Calculated properties

Crystal & Space group & System & Method & Remark & Net magnetic moment [μB/atom] & expt. \\
\hline
tetragonal BaNbMnSb$_{2}$ & I-4m2 & - & PBE & - & 0.45 & - \\
GdC2 & I4/mmm & - & r2SCAN & not the ground state & 2.34 & - \\
VSSe & - & sheet, -1% biaxial strain in its plane & PBE & - & 0.33 & - \\
monoclinic TiVS$_{2}$Se$_{2}$ & P2/m & - & LDA & - & 0.00 & - \\
full-Heusler Co$_{2}$FeGe & - & - & LAK & - & 1.50 & saturation moment per atom 1.435 μB (full-Heusler) \\
CuF2 & Pbca & -0.5% uniaxial strain along [100] & r²SCAN+D3(BJ) & - & 0.00 & - \\
orthorhombic CoAgCu & Imm2 & at 6 GPa & PBEsol & - & 0.52 & - \\
BaSrFeBiO6 & F-43m & +1.2% biaxial strain in the (001) plane & PBEsol & not the ground state & 0.30 & - \\
rhombohedral Fe$_{2}$Pt$_{3}$ & R-3m & spins alternating (11-20) planes & PW91 & - & 0.00 & - \\
VSnSe4 & P2/m & - & rev-vdW-DF2 & - & 0.00 & - \\
orthorhombic lanthanum manganese oxide & Pnma & -0.8% biaxial strain in the (001) plane & PBEsol & - & 0.76 & - \\
Fe2Co & Fmmm & +0.75% biaxial strain in the (010) plane & LDA & - & 2.30 & - \\